First-principles data

K4Si23 (Pm-3n) by r2SCAN0 => lattice constant a 10.252 Å; vs experiment: a = 10.3 Å (single crystal)
CaBi2 (Cmcm, No. 63) by optB88-vdW => lattice constant a 4.754 Å, lattice constant b 17.210 Å, lattice constant c 4.556 Å; vs experiment: a = 4.721, c = 4.619 Å (ZrSi2-type orthorhombic, 273 K, Cmcm setting, powder X-ray diffraction, on the paper's own axes)
half-Heusler MnPtSn (F-43m) by BLYP => formation energy -0.33 eV per atom
chalcocyanite (copper sulfate) by PBE => lattice constant a 8.438 Å, lattice constant b 6.834 Å, lattice constant c 5.061 Å; vs experiment: a = 8.396, b = 6.676, c = 4.827 Å (100 K, diffraction, on the paper's own axes)
cubic zirconia (Fm-3m, No. 225) by rVV10 => volume 11.3 Å³ per atom; vs experiment: volume 10.99 Å³/atom (diffraction)
GdRh2 (Fd-3m) by BEEF-vdW => volume 18.5 Å³ per atom
CsH2PO4 (P21/m) by revPBE+D3 => formation energy -1.79 eV per atom; vs experiment: formation enthalpy -374 kcal/mol (298 K)
CdI2-type zirconium diselenide by PBE+D3 => formation energy -1.34 eV per atom
zinc tungstate (P2/c, No. 13) by PBE+D3 => elastic constant C33 276 GPa, elastic constant C44 62.7 GPa, elastic constant C66 22.7 GPa
B2 YAu (Pm-3m) by r2SCANh => formation energy -0.91 eV per atom
zircon-type LuVO4 (I41/amd) by r2SCAN (remark: the highest polar mode's) => TO phonon at Γ 828 cm⁻¹
LaCoGe3 (I4mm, No. 107) by PBE0 => formation energy -0.51 eV per atom